We ran GGA-PBE on Ga_Si in Si (1 out of 54) and found that its unit-cell edge length a is 5.483 Å, its average distance from the dopant site to its 4 nearest neighbors is 2.414 Å and its relative change in volume per atom is 0.373 %.
When the (110) surface of PtSn4 (space group Ccce) (11.2 Å film) is calculated with r²SCAN (remark: doubtful: it includes the strain energy of another functional's geometry), the specific surface energy is 0.6 J m-2.
When the (11-20) facet of Cu3Ni (space group R-3m, No. 166) (slab thickness = 5.0 Å) is calculated with GGA-PBEsol, the vacuum work function is 4.5 eV.
We ran GGA-PBEsol on the (110) surface of MnNiAl2 (space group P4/mmm) (7.9 Å film) and found that its net magnetization is 0.7 Bohr magnetons per atom.
When HZn2PO5 (space group P-1) is calculated with GGA-PBEsol, the unit-cell edge length a is 5.503 Å, the lattice constant b is 5.673 Å, the unit-cell edge length c is 6.518 Å, the crystallographic density D_x is 4.156 g/cc, the average nearest-neighbor distance ⟨d_NN⟩ is 1.518 Å and the average nearest-neighbor distance around P (CN = 4) is 1.553 Å. Experiment gives it a = 5.554, b = 5.699, c = 6.473 Å (powder X-ray diffraction, on the paper's own axes) and a density of 4.14 g/cm³ (tarbuttite).
When the (001) facet of scheelite ZrGeO4 (slab thickness = 13.2 Å) is calculated with GGA-PBEsol, the conduction band minimum below the vacuum level is 3.7 eV.
We ran r²SCAN on the (001) facet of Fe2MoB4 (space group Immm, No. 71) (slab thickness = 6.2 Å) (remark: doubtful: it includes the strain energy of another functional's geometry) and found that its specific surface energy is 2.1 J m-2.
When MnP-type PtGe is calculated with GGA-PBE, the volume per atom is 17 Å³ per atom. Measurements on it find a volume of 16.08 Å³/atom (diffraction).
We ran Tersoff (force field) on zincblende Si0.5Ge0.5 and found that its volume per atom is 21 Å³ per atom.
We ran GGA-PBEsol on the (100) surface of TiTaGe2Si2 (space group C2) (8.5 Å film) and found that its specific surface energy is 1.9 J m-2.
When Cs3TeF (space group Pm-3m) is calculated with RPBE, the volume per atom is 44 Å³ per atom.
When the (100) facet of BiNaS2 (space group Fdd2, No. 43) (slab thickness = 10.2 Å) is calculated with HSE06@PBE, the conduction band minimum below the vacuum level is 3.8 eV.